Computed values

Calculations on IrNi3Ge2Si2 in Pm, monoclinic (ε_biax = +3% in the (001) plane, all other strains zero) with MACE-MPA-0 (machine-learned potential) yield a strain energy E_s of 25.02 meV/atom and an average in-plane normal stress (+ tensile, − compressive) of 9.052 GPa.
Calculations on NaLa2FeO6 in R-3, rhombohedral with PBE0 yield a maximum site-projected spin moment of 2.671 μB.
Calculations on FePd in P63/mmc with PBEsol yield a bulk modulus of 195 GPa.
Calculations on TiCrO3 in R-3, rhombohedral with PBE yield a mean density of states in a window of roughly ±0.2 eV centred on E_F of 0.315 states/eV per atom, a spin polarization near E_F of -30.56 % and a maximum site-projected spin moment of 2.273 μB.
With RPBE, we obtain for Hg4STe3 in P-4m2, tetragonal a calculated VBM–CBM gap of 0.00 eV.
With r2SCAN, we obtain for CsHgBr3 in P6_3/mmc, hexagonal a calculated smallest direct gap of 1.960 eV. In the lab, CsHgBr3 (trigonal noncentrosymmetric, P32) shows a band gap of 3.0 eV (powder, UV-vis diffuse reflectance).
Calculations on CuBiO2 in P4mm, tetragonal with r2SCAN+D4 yield a calculated VBM–CBM gap of 0.00 eV.
Calculations on Ca6SnBiN2 in Fm-3m with PET-OMat-S (machine-learned potential) yield a V/N of 23.6 Å³ per atom.
With PET-OMat-S+D3(BJ) (machine-learned potential), we obtain for Zn2SSe in P-4m2, tetragonal ((110) plane strained biaxially by +1.6%) a strain energy E_s of 2.605 meV/atom and an average in-plane normal stress (+ tensile, − compressive) of 1.237 GPa.
With PBEsol, we obtain for Co15Al4 in P4/mmm, tetragonal ((001) plane strained biaxially by -3%) a magnetic moment per atom of 1.09 Bohr magnetons per atom.
With PBEsol, we obtain for KCu3O2 in R-3m, rhombohedral (at 2.5 GPa) (remark: doubtful) a conduction-band effective mass of 1.38 m₀.
Calculations on RuCo2NiSi8 in C2/m, monoclinic (at 9 GPa) with PBE yield a first-shell Ni bond distance (max.) of 2.345 Å and a relative change in volume ΔV/V_0 of -4.613 %.
With CHGNet 0.3.0 (machine-learned potential), we obtain for Nb2VN3 in Cm (+3% uniaxial strain along [001], other dimensions held) a strain energy E_s of 7.770 meV/atom and a uniaxial stress (tension positive) of 7.834 GPa.
Calculations on In4AlGa3N7Sb in Pm, monoclinic with PBE yield a mean bond length between the Sb site and its 4 nearest neighbours of 2.603 Å.
Calculations on InGaAsBi in Pmm2, orthorhombic with PBE yield a V/N of 31.4 Å³ per atom.
With PBE+D3(BJ), we obtain for SnZnO2 in P4mm a V/N of 16.8 Å³ per atom.
With HSE06@PBE, we obtain for CO2 in P6_422, hexagonal a calculated VBM–CBM gap of 8.67 eV.
With HSE06@PBE, we obtain for Suzuki phase Li6MgF8 ((110) plane strained biaxially by +1%) a calculated VBM–CBM gap of 10.59 eV.
With PET-OMat-S (machine-learned potential), we obtain for HfTiNbN3 in P-3m1, trigonal (uniaxial strain ∥ [0001]: +3%) a V/N of 10.9 Å³ per atom.
With PBEsol, we obtain for TlCd in P4/mmm, tetragonal a density ρ of 10.45 g/cm3, a mean nearest-neighbour distance of 3.270 Å, a cell parameter a of 3.331 Å, a lattice constant c of 4.535 Å and a mean bond length between the Tl site and its 12 nearest neighbours of 3.290 Å.
Calculations on SnSi3 in P3m1, trigonal (uniaxial strain ∥ [11-20]: +1.6%) with LDA yield a strain energy E_s of 1.876 meV/atom and a uniaxial stress (tension positive) of 1.817 GPa.
Calculations on CdInAlO4 in R3m, rhombohedral with LDA yield a hole eff. mass (directional harmonic avg.) of 2.479 m₀, a G_VRH of 36.29 GPa, an isotropic Young's modulus in the Voigt–Reuss–Hill (VRH) scheme of 101.7 GPa, an elastic constant C11 of 227.1 GPa and an elastic constant C12 of 128.2 GPa.
Calculations on LiBiHfZrO6 in I-4 with PBE yield an enthalpy of formation of -2.58 eV per atom.
With PBE, we obtain for Nd2Ni2Cd in P4/mbm a cell parameter a of 7.478 Å and a lattice constant c of 3.869 Å. Measurements on it find a = 7.509, c = 3.783 Å (diffraction).